## SnPtS$_{2}$Se$_{2}$ in P3m1
PBE+D3(BJ) results
bulk modulus: 42 GPa

## SnSi$_{2}$Ge$_{3}$ in Imm2
LDA results
volume: 22.9 Å³ per atom

## Ba2ScNbO6 in P4/mmm
SevenNet-0 (machine-learned potential) results
volume: 14.6 Å³ per atom

## CsMo$_{2}$Se$_{6}$ in Fd$\bar{3}$m
PBE results
density: 4.520 g/cm³
mean distance to the nearest neighbour: 2.684 Å
lattice constant a: 13.29 Å
mean distance from the Mo site to its 6 nearest neighbours: 2.505 Å

## BaSrPI in R3m
PBEsol results
energy of formation: -1.51 eV per atom

## KCdBi in P4/nmm
LDA results
energy of formation: -0.36 eV per atom

## YAl$_{6}$InN$_{8}$ in C2/m, at 12 GPa
PBE results
remark: doubtful
hole mass (harmonic mean over directions): 0.680 m_e

## Bi$_{2}$ScAlO$_{6}$ in P4/mmm
PBEsol results
remark: without LO-TO splitting
top optical phonon: 787 cm⁻¹

## B$_{3}$AlN$_{2}$P$_{2}$ in P3m1
PBEsol results
density: 3.120 g/cm³
mean distance to the nearest neighbour: 1.791 Å
lattice constant a: 3.030 Å
lattice constant c: 9.997 Å
mean distance from the B site to its first shell of neighbours: 1.828 Å

## Pt4FeAl3 in P3m1
MACE-MPA-0 (machine-learned potential) results
shear modulus (Hill average): 50.73 GPa
Young's modulus (Hill average): 138.2 GPa
elastic constant C11: 209.6 GPa
elastic constant C12: 133.0 GPa
elastic constant C13: 130.8 GPa
elastic constant C33: 328.8 GPa

## MnFePdNi$_{5}$ in P4/mmm
MACE-MPA-0 (machine-learned potential) results
energy of formation: -0.09 eV per atom

## zinc-blende CdSe in F-43m
MACE-MPA-0 (machine-learned potential) results
volume: 30.3 Å³ per atom
lab value: CdSe (P63mc): volume = 28.05 Å³/atom (diffraction)

## AlN
WC results
remark: doubtful: it includes the strain energy of another functional's geometry
energy relative to the zinc blende structure: -20.67 meV/atom

## ZrTi3Si4 in Pm, -1% biaxial strain in the (001) plane
PET-OMat-S (machine-learned potential) results
energy relative to the unstrained cell: 2.589 meV/atom
mean in-plane stress, positive in tension: -2.663 GPa

## ordered WS$_{1.5}$Se$_{0.5}$, freestanding sheet
LDA results
remark: doubtful
electron affinity: 3.71 eV

## Bi2RuFeO6 in R3
HSEsol results
remark: not the ground state
largest spin moment on one atom: 1.188 μB